When Zr$_3$SnO$_8$ (#121) is calculated with HSE06 hybrid DFT, the theoretical E$_{gap}$ is 5.5 eV.
When Pb2Se11 (P1) is calculated with HSE06 hybrid DFT, the theoretical E$_{gap}$ is 1.5 eV.
When Ra$_6$IrAu (#146) is calculated with r2SCAN meta-GGA, the theoretical E$_{gap}$ is 0.0 eV.
When KNbO$_3$ (#38) is calculated with r²SCAN+rVV10, the theoretical E$_{gap}$ is 2.4 eV.
When ordered K$_{0.625}$Na$_{0.25}$Li$_{0.125}$Si (#61) is calculated with HSE06 hybrid DFT, the theoretical E$_{gap}$ is 2.2 eV.
When ordered GeSe$_{0.5}$S$_{0.5}$ (#160) is calculated with HSE06 hybrid DFT, the theoretical E$_{gap}$ is 0.7 eV. When GeSe0.5S0.5 (alloy, Pnma) is measured, the band gap is 1.28 eV (optical absorption).
We ran r2SCAN meta-GGA on Al$_2$TeO$_6$ (#136) and found that its theoretical E$_{gap}$ is 3.1 eV.
We ran HSE06 hybrid DFT on BiMgVO5 (P21/c) and found that its theoretical E$_{gap}$ is 4.5 eV.
We ran HSE06 hybrid DFT on RbBa$_4$Zr$_4$N$_8$F (#129) and found that its theoretical E$_{gap}$ is 0.5 eV.
When BiSbB$_3$N$_3$ (#143) is calculated with HSE06 hybrid DFT, the theoretical E$_{gap}$ is 1.3 eV.
We ran HSE06 hybrid DFT on Sr$_2$Ac$_3$N$_3$H$_4$ (#139) and found that its theoretical E$_{gap}$ is 0.9 eV.
When Hg$_2$BeTe$_3$ (#9) is calculated with r2SCAN meta-GGA, the theoretical E$_{gap}$ is 0.7 eV.
When rock salt MnSe is calculated with HSE06 hybrid DFT, the theoretical E$_{gap}$ is 2.3 eV. In the lab, it shows a band gap of 2.5 eV (NaCl type).
When ScBO$_3$ (#155) is calculated with r2SCAN meta-GGA, the theoretical E$_{gap}$ is 4.9 eV.
We ran HSE06 hybrid DFT on ordered Rb$_{0.5}$K$_{0.5}$Si$_3$As$_3$ (#8) and found that its theoretical E$_{gap}$ is 1.6 eV.
We ran HSE06 hybrid DFT on Ba$_{12}$CoHf$_{10}$TaO$_{36}$ (#160) and found that its theoretical E$_{gap}$ is 4.5 eV.